Within HSE06, AlCdLiTe₃ (space group Cm) is found to have an enthalpy of formation of -0.75 eV atom⁻¹.
Within HSE06, Mg₃MoN₄ (space group Pmn2₁) is found to have a calculated VBM–CBM gap of 4.35 eV.
Experimentally, Au3Zr (Pmmn) has a = 4.802 Å (polycrystal, X-ray Rietveld refinement, on the paper's own axes). Within r2SCAN, Au₃Zr (space group Pmmn) (-3% equibiaxial strain in (010)) is found to have a lattice parameter a of 4.695 Å, a cell length b of 6.432 Å, a lattice parameter c of 4.768 Å, a ρ of 15.73 g/cm^3, an average nearest-neighbor distance of 2.851 Å and a minimum first-shell coordination distance d_min of Au of 2.845 Å.
Within r2SCAN, Co₃Cr₂Mn (space group C2/m) (cell parameters taken from MnPt₂Co₃) is found to have an average nearest-neighbor distance of 2.634 Å and a mean distance between the chromium site and the 12 closest atoms of 2.656 Å.
Sr2GeTe4 (space group P21/m) was studied in r2SCAN+SOC, where its effective mass of electrons equals 0.48 m₀.
Within LDA, AlFeSn (space group I4mm) is found to have an orbital moment of the most magnetic element of 0.050 Bohr magnetons.
Within r2SCAN+D3(BJ), 1T-NbSe2 (space group P-3m1) (+1.2% uniaxial strain along [11-20]) is found to have an average transverse strain of -0.258 %.
LiO₆Pb₂Ti (space group R3) ([1-100] axis strained uniaxially by +3%) was studied in SevenNet-0 (machine-learned potential), where its energy relative to the unstrained structure equals 4.293 meV atom⁻¹ and its applied uniaxial stress (σ > 0 for tension) equals 3.500 GPa.
PoZr (space group P6₃/mmc) ([1-100] axis strained uniaxially by +1.5%) was studied in LDA, where its mean density of states in a window of roughly ±0.2 eV centred on EF equals 0.400 states/eV per atom.
As measured, unstrained Au (Fm-3m) has a volume of 16.88 Å³/atom (293 K, diffraction). Within LDA, gold (Au) ([110] axis strained uniaxially by -2.4%) is found to have a mean atomic volume of 16.8 Å3/atom.
Within PBEsol+DMFT, orthorhombic NiGe (space group Pnma) is found to have a calculated VBM–CBM gap of 0.00 eV.
In2Ga2PAsSb2 (space group Amm2) was studied in PBEsol, where its mean atomic volume equals 27.6 Å3/atom.